Computed values

When trigonal TaNb<sub>3</sub>RuN<sub>5</sub> (P3m1, no. 156) is calculated with PBEsol, the formation energy is -0.88 eV/atom.

We ran PBEsol on tetragonal NbRh<sub>2</sub>Hg (I4/mmm, no. 139) (+2% (001) biaxial strain, out-of-plane dimension fixed) and found that its lowest optical phonon at the zone centre (negative if imaginary) is 77.94 cm⁻¹.

When tetragonal Sc<sub>2</sub>SnO<sub>2</sub> (I4/mmm, no. 139) is calculated with r2SCAN+rVV10, the density of states within about 0.4 eV of the Fermi level is 0.139 states/eV per atom.

We ran r2SCAN on tetragonal La<sub>2</sub>YSnN (P4/mmm, no. 123) and found that its volume is 25.3 Å³/atom.

We ran HSEsol on tetragonal Mg<sub>2</sub>Ti<sub>2</sub>Au<sub>2</sub>AgZn (P-4m2, no. 115) and found that its density of states within about 0.2 eV of the Fermi level is 0.290 states/eV per atom.

We ran PBEsol on triclinic Cd<sub>2</sub>Zn<sub>4</sub>SeS<sub>5</sub> (P1, no. 1) (uniaxial strain ∥ [001]: +3%, transverse dimensions constant) and found that its lowest optical phonon at the zone centre (negative if imaginary) is 52.39 cm⁻¹, its mean electronic relative permittivity is 6.495 and its long-wavelength refractive index (mean over directions) is 2.549.

We ran PBEsol on Al4TeS5 (P1) and found that its formation energy is -0.92 eV/atom.

We ran HSE06 on CoNiB2 (Amm2) (at 8 GPa) and found that its density of states within about 0.2 eV of the Fermi level is 0.312 states/eV per atom and its mean Fermi velocity is 5.251 10⁵ m/s.

When spinel CdAl2O4 (Fd-3m) is calculated with PBEsol, the formation energy is -2.54 eV/atom. Experimentally, it has a formation enthalpy of -1917 kJ/mol (298 K, Kubaschewski's thermochemical tables).

We ran DSH on rhombohedral Ba<sub>3</sub>Sb<sub>2</sub>O<sub>8</sub> (R-3m, no. 166) and found that its calculated band gap is 6.46 eV.

We ran r2SCAN on delafossite copper(I) gallium oxide and found that its shear modulus (Hill average) is 65.26 GPa, its Young's modulus (Hill average) is 174.1 GPa, its elastic constant C11 is 261.1 GPa, its elastic constant C12 is 90.96 GPa and its elastic constant C13 is 107.2 GPa.

When TaNb3CN (Cm) is calculated with PET-OMat-S (machine-learned potential) (remark: without LO-TO splitting), the highest zone-center phonon is 631 cm-1.